{"compound": "H4FeMnO4", "space_group": "P2/m", "method": "rVV10", "remark": "not the ground state", "a [Å]": 4.584, "b-axis length [Å]": 3.319, "lattice parameter c [Å]": 5.766}
{"compound": "B3 ZnO", "method": "r2SCAN meta-GGA", "a [Å]": 4.564, "experiment": "a = 4.463 Å (zinc blende)"}
{"compound": "B2CTe", "space_group": "R3m", "method": "rVV10", "a [Å]": 3.106, "lattice parameter c [Å]": 18.70}
{"compound": "orthorhombic SrCuO2", "method": "DFT (PBEsol)", "a [Å]": 3.581, "b-axis length [Å]": 16.09, "lattice parameter c [Å]": 3.915, "density [g/cc]": 5.395, "average nearest-neighbor distance [Å]": 2.030, "minimum nearest-neighbour distance [Å]": 1.886, "experiment": "a = 3.574, b = 16.332, c = 3.911 Å (orthorhombic, zigzag Cu-O chains, powder X-ray diffraction, on the paper's own axes), density 5.32 g/cm³ (single crystal, X-ray density)"}
{"compound": "LaPd2As2", "space_group": "I4/mmm", "system": "Ni substituting for Pd, 1 in 10", "method": "DFT (PBE)", "a [Å]": 4.337, "lattice parameter c [Å]": 10.46, "mean dopant-site bond length (CN = 4) [Å]": 2.416, "volumetric strain based on volume per atom [%]": -1.149}
{"compound": "ZrMoS3Te", "space_group": "P3m1", "system": "I substituting for S (site 3 of 6), 5.56% I", "method": "PBE+D3(BJ)", "a [Å]": 3.445, "lattice parameter c [Å]": 24.87, "mean dopant-site bond length (CN = 3) [Å]": 2.787, "volumetric strain based on volume per atom [%]": 2.033}
{"compound": "Ga2AlAs3", "space_group": "P3m1", "system": "zinc on the aluminum site (site 2 of 2), 1 in 6", "method": "DFT (PBEsol)", "a [Å]": 4.024, "lattice parameter c [Å]": 19.62, "mean dopant-site bond length (CN = 4) [Å]": 2.429, "volumetric strain based on volume per atom [%]": -0.298}
{"compound": "TiHfCN", "space_group": "P4/mmm", "system": "tungsten on the titanium site, 1 in 8", "method": "DFT (PBE)", "a [Å]": 3.134, "lattice parameter c [Å]": 4.504, "mean dopant-site bond length (CN = 6) [Å]": 2.238, "volumetric strain based on volume per atom [%]": -0.033}